DFT results

Crystal & Space group & System & Theory & Result & lab value \\
\hline
CsSiSe3 & P-1 & - & rev-vdW-DF2 & computed smallest valence-to-conduction band gap at the same k-point 1.590 eV & - \\
trigonal Sr$_3$OSe$_2$ & P-3m1 & - & DD-r2SCANH & computed smallest valence-to-conduction band gap at the same k-point 4.119 eV & - \\
rhombohedral beryllium zinc telluride (BeZnTe$_2$) & R3m & biaxial ε$_∥$ = -1.2%, (0001) plane & r2SCAN0 & computed smallest valence-to-conduction band gap at the same k-point 4.023 eV & - \\
orthorhombic indium gallium aluminum nitride (In$_2$Ga$_4$AlN$_7$) & Imm2 & - & BEEF-vdW & computed smallest valence-to-conduction band gap at the same k-point 0.926 eV & - \\
hexagonal RbAlPH & P6$_3$mc & biaxial ε$_∥$ = -3%, (0001) plane & PBEsol & computed smallest valence-to-conduction band gap at the same k-point 2.399 eV & - \\
Zn2GeS4 & I-42m & - & LDA & computed smallest valence-to-conduction band gap at the same k-point 2.255 eV & - \\
CaSiO2S & P4mm & - & DD-RSH-CAM & computed smallest valence-to-conduction band gap at the same k-point 3.212 eV & - \\
rhombohedral Cu$_2$TeBr$_6$ & R-3 & +2.4% axial strain in the [1-100] direction & HSE06+D3 & computed smallest valence-to-conduction band gap at the same k-point 2.559 eV; strain energy E$_s$ 1.429 meV per atom & - \\
Ba2HfPdO6 & Fm-3m & - & BEEF-vdW & computed smallest valence-to-conduction band gap at the same k-point 1.012 eV & - \\
γ-PbGe$_4$O$_9$ & - & - & HSE06 & computed smallest valence-to-conduction band gap at the same k-point 5.401 eV & - \\
MgNa2SiTe4 & I-42m & - & HSE06 & computed smallest valence-to-conduction band gap at the same k-point 1.503 eV; harmonic mean of the directional hole effective masses 0.631 m_e & - \\
HgHfN2 & R-3m & - & HSE06 & computed smallest valence-to-conduction band gap at the same k-point 2.502 eV & - \\
SnZrHfBa3O9 & P3m1 & - & PBE0+SOC & computed smallest valence-to-conduction band gap at the same k-point 6.626 eV & - \\
tetragonal magnesium zinc oxide (MgZn$_2$O$_3$) & I-4m2 & biaxial ε$_∥$ = +2%, (001) plane & RS-DDH & computed smallest valence-to-conduction band gap at the same k-point 3.700 eV & MgZn2O3 (alloy, P63mc): band gap = 3.99 eV (film, optical transmission) \\
monoclinic ordered Mg$_{0.25}$Cd$_{0.25}$Zn$_{0.5}$Se$_{0.5}$S$_{0.5}$ & C2 & - & HISS & computed smallest valence-to-conduction band gap at the same k-point 3.244 eV & - \\
orthorhombic barium oxide (BaO$_2$) & Immm & - & HISS & computed smallest valence-to-conduction band gap at the same k-point 4.951 eV & - \\